{"compound": "ZrIr2Zn", "space_group": "P4/mmm", "system": "-1.5% biaxial strain in the (110) plane", "method": "vdW-DF3-opt1", "calculated band gap [eV]": 0.0}
{"compound": "Al₅N₂Sb₃", "space_group": "Imm2", "method": "HISS", "calculated band gap [eV]": 0.0}
{"compound": "LaSe₂ (lanthanum selenide)", "space_group": "C2/m", "method": "HSE06 hybrid DFT", "calculated band gap [eV]": 2.0, "measured": "LaSe2 (P21/c): band gap = 1.06 eV (film, optical transmission)"}
{"compound": "zinc-blende BeS", "space_group": "F-43m", "method": "MS-PBEl", "calculated band gap [eV]": 3.7, "measured": "band gap = 5.5 eV"}
{"compound": "BaO (barium oxide)", "space_group": "P6₃/mmc", "method": "M06-SX", "calculated band gap [eV]": 3.2, "measured": "BaO (rocksalt, Fm-3m): band gap = 4.0 eV"}
{"compound": "Bi₄O₇ (bismuth oxide)", "space_group": "P-1", "system": "(100) in-plane biaxial strain of +3%, no out-of-plane cell relaxation", "method": "DFT (PBEsol)", "calculated band gap [eV]": 1.1, "measured": "unstrained Bi4O7 (P-1): band gap = 1.82 eV (powder, UV-vis diffuse reflectance)"}
{"compound": "RbAlTe₂ (rubidium aluminum telluride)", "space_group": "C2/c", "method": "mBEEF", "remark": "doubtful: it relaxed to a cell whose proportions differ from the given one's by over 8%", "calculated band gap [eV]": 2.8}
{"compound": "LuAgSn", "space_group": "P63mc", "method": "HSE06 hybrid DFT", "calculated band gap [eV]": 0.0}
{"compound": "Ti₃VC₂Si₂", "space_group": "Pmm2", "method": "optB86b-vdW", "calculated band gap [eV]": 0.0}
{"compound": "MnRh₂Sb (manganese rhodium antimonide)", "space_group": "Fm-3m", "system": "in the unit cell of MnCo₂Sb", "method": "HSE06 hybrid DFT", "calculated band gap [eV]": 0.0}
{"compound": "Na₂SrPbCl₆ (sodium strontium lead chloride)", "space_group": "R3", "system": "+2.25% shear, axes [11-20] and [1-100]", "method": "mBJ", "calculated band gap [eV]": 5.6}
{"compound": "SrSc2O4", "space_group": "Ama2", "method": "HSE06 hybrid DFT", "calculated band gap [eV]": 4.9}
{"compound": "GaInAg₂Se₂Te₂", "space_group": "C2", "method": "HSE06 hybrid DFT", "calculated band gap [eV]": 1.1}
{"compound": "Sr₂Ir₂CdSi (strontium iridium cadmium silicide)", "space_group": "P4mm", "method": "optB88-vdW", "calculated band gap [eV]": 0.0}
{"compound": "CdHgZn2Se4", "space_group": "Amm2", "method": "DFT (PBEsol)", "calculated band gap [eV]": 0.2}
{"compound": "RbTlCuAuI4", "space_group": "C2", "method": "HSE06 hybrid DFT", "calculated band gap [eV]": 3.7}